Calculated properties

1. full-Heusler FeCo2Ge: r2SCAN meta-GGA E_f -0.23 eV/atom [measured: formation enthalpy = -46 kJ/mol (give or take 0.022, at 298 K, by direct synthesis calorimetry)]
2. AlB3N3As (Pmm2, orthorhombic): PBE+D3(BJ) E_f -0.20 eV/atom
3. Ca2TiMoO6 (Fm-3m): DFT-LDA (remark: doubtful: it includes the strain energy of another functional's geometry) E_f -3.12 eV/atom
4. ZnSnN2 (R-3m, rhombohedral): r2SCAN meta-GGA (remark: doubtful: it includes the strain energy of another functional's geometry) E_f 0.16 eV/atom
5. Zn3S2Se (P3m1): GGA-PBEsol E_f -0.75 eV/atom
6. HfVN2 (P4/mmm, tetragonal): DFT-LDA (remark: doubtful: it includes the strain energy of another functional's geometry) E_f -1.96 eV/atom
7. Pd2Zn3 (P4/mmm, tetragonal): PET-OMat-S (machine-learned potential) E_f -0.45 eV/atom
8. In3GaAs2P2 (R3m): GGA-PBE E_f -0.24 eV/atom
9. YScInN3 (P3m1): r2SCAN meta-GGA E_f -1.36 eV/atom
10. MnFePt6 (P4/mmm): GGA-PBEsol E_f -0.24 eV/atom
11. In6P5As (P3m1): r2SCAN meta-GGA (remark: doubtful: it includes the strain energy of another functional's geometry) E_f -0.37 eV/atom
12. Nb5MoC3N3 (P3m1, trigonal): SevenNet-l3i5 (machine-learned potential) E_f -0.62 eV/atom
13. Ta2MoCo9 (R-3m, rhombohedral): PET-OMat-S (machine-learned potential) E_f -0.18 eV/atom
14. GePbCSn (Pmm2): GGA-PBEsol (remark: doubtful: it includes the strain energy of another functional's geometry) E_f 0.82 eV/atom
15. Ru2VN3 (P-6, hexagonal): optB88-vdW (remark: doubtful: it includes the strain energy of another functional's geometry) E_f -0.24 eV/atom
16. spinel CdGa2O4 (Fd-3m, cubic): DFT-LDA (remark: doubtful: it includes the strain energy of another functional's geometry) E_f -1.88 eV/atom [measured: formation enthalpy = -324.1 kcal/mol (298 K)]
17. Ti2TaRu3 (P4/mmm, tetragonal): RPBE (remark: doubtful: it includes the strain energy of another functional's geometry) E_f -0.58 eV/atom
18. Mn5Pd10In4Sb (R-3m): GGA-PBE E_f -0.36 eV/atom
19. Fe4PtNi3 (C2/m, monoclinic): PET-OMat-S (machine-learned potential) E_f -0.11 eV/atom
20. ordered Sn0.5Si0.5C2 (P3m1, trigonal): GGA-PBEsol (remark: doubtful: it includes the strain energy of another functional's geometry) E_f 0.90 eV/atom
21. NiAl2B6 (R-3m): r2SCAN meta-GGA E_f 0.00 eV/atom
22. In3B5N8 (P3m1, trigonal): r2SCAN+D3(BJ)+SOC (remark: doubtful: it includes the strain energy of another functional's geometry) E_f 0.12 eV/atom
23. InGa3AlPAs4 (Cm, monoclinic): r2SCAN meta-GGA E_f -0.48 eV/atom
24. Ba2BiNbO6 (P4/mmm, tetragonal): SevenNet-l3i5 (machine-learned potential) E_f -2.30 eV/atom
25. WAg3 (I4/mmm, tetragonal): vdW-DF-cx (remark: doubtful: it includes the strain energy of another functional's geometry) E_f 0.83 eV/atom
26. Tl2MoO6 (P-31m): vdW-DF-C09 E_f -1.25 eV/atom
27. CuTaO3 (R-3c, rhombohedral): DFT-LDA E_f -2.43 eV/atom
28. ordered RuGe0.25Si0.75 (R3, rhombohedral): PET-OMat-S (machine-learned potential) E_f -0.51 eV/atom
29. KAlZr2O6 (Amm2): SCAN E_f -3.13 eV/atom
30. ZnSiO3 (R32, rhombohedral): DFT-LDA E_f -2.38 eV/atom [measured: ZnSiO3 (phase not stated): formation enthalpy = -306.95 kcal/mol (298 K)]
31. LiAgIn2S4 (I-4, tetragonal): GGA-PBEsol E_f -0.70 eV/atom
32. Sb4Al2N3As3 (P3m1, trigonal): GGA-PBEsol E_f 0.15 eV/atom